triclinic SnI4O12 [P-1, triclinic] by r2SCAN+rVV10 → V/N 15.3 Å³/atom; vs experimental value: volume 15.65 Å³/atom (296 K, diffraction)
tetragonal Ga4Ti3 [I4/mmm, tetragonal] by DFT (PBEsol) → V/N 15.7 Å³/atom